Calculated properties

La$_2$Ni$_2$GeSi(11$\bar{2}$0) surface [P$\bar{6}$m2, No. 187], slab thickness = 8.1 Å; HSE06; computed electronic band gap: 0.0 eV
Sc2Co2Zn [Immm], (100) surface, 5.9 Å film; r2SCAN+rVV10; computed electronic band gap: 0.0 eV
B1 CrN(001) surface, slab thickness = 4.1 Å; PBEsol+DMFT (remark: not the ground state); computed electronic band gap: 0.0 eV
intermetallic NiIn$_2$ [Fddd, No. 70]; HSE12; computed electronic band gap: 0.0 eV
iron germanide (FeGe) [Pm$\bar{3}$m, No. 221]; r²SCAN; computed electronic band gap: 0.0 eV [experimental value: FeGe (hexagonal kagome (CoSn type), P6/mmm): band gap 0 eV (metallic, no gap)]
Ir4Zn5 [I4/mmm], (110) surface, 11.2 Å film; HSE06; computed electronic band gap: 0.0 eV
Nb3Bi [Pm-3n]; r²SCAN; computed electronic band gap: 0.0 eV [experimental value: band gap 0 eV (A15, a metal, no gap)]
intermetallic RhCoCu2Al6 [P3m1]; HSE03; computed electronic band gap: 0.0 eV
KRbLiHgF$_6$ [F$\bar{4}$3m, No. 216]; PBEsol; computed electronic band gap: 0.0 eV
lanthanum palladium phosphide (LaPdP) [P6$_3$/mmc, No. 194], (11$\bar{2}$0) facet, slab thickness = 8.5 Å; PBEsol (remark: doubtful: the gap is so narrow that the bands may be crossed or inverted); computed electronic band gap: 0.1 eV
MoTe2 [P-6m2], sheet, 1 layer; HISS; computed electronic band gap: 1.5 eV [experimental value: MoTe2 (phase not stated): optical gap 1.1 eV (monolayer, direct gap)]
intermetallic Zr$_2$PdZn$_2$ [P4/mbm, No. 127]; OFR2; computed electronic band gap: 0.0 eV
intermetallic InSn$_3$(100) surface [I4/mmm, No. 139], slab thickness = 9.3 Å; HSE06; computed electronic band gap: 0.0 eV
Ti2F3Br3 [Amm2]; HSE06+D3; computed electronic band gap: 1.8 eV
lanthanum ruthenium boride (LaRu$_2$B$_2$), (010) slab, about 9 Å thick, with yttrium in place of the outermost lanthanum; HSE06; computed electronic band gap: 0.0 eV
sodium strontium oxide (Na$_2$SrO$_2$) [P$\bar{3}$m1, No. 164]; HISS+SOC; computed electronic band gap: 5.1 eV
Ag2Nb2SeS5 [Cm]; r²SCAN; computed electronic band gap: 0.0 eV
GeP [R3m, No. 160], two-dimensional crystal, thickness of 2 layers; HSE06+D3(BJ); computed electronic band gap: 1.3 eV [experimental value: bulk GeP (C2/m): band gap 0.9 eV]
C40 CrSi$_2$; HSE06; computed electronic band gap: 1.2 eV [experimental value: band gap 0.36 eV (single crystal, indirect, optical)]
gadolinium telluride (Gd$_2$Te$_3$) [Pnma, No. 62], (100) facet, slab thickness = 17.9 Å; HSE06; computed electronic band gap: 0.5 eV
Y$_3$Fe$_2$B$_2$N$_3$ [I4/mmm, No. 139]; PBEsol+DMFT; computed electronic band gap: 0.0 eV
rhombohedral Ni3Se2 [R32], (10-10) surface, 5.1 Å film; HSE06; computed electronic band gap: 0.0 eV
Ba2ZnAsSb [P21/m]; HSE06; computed electronic band gap: 1.0 eV
platinum vanadium selenide (PtV$_2$Se$_6$) [C2/m, No. 12]; HISS; computed electronic band gap: 0.0 eV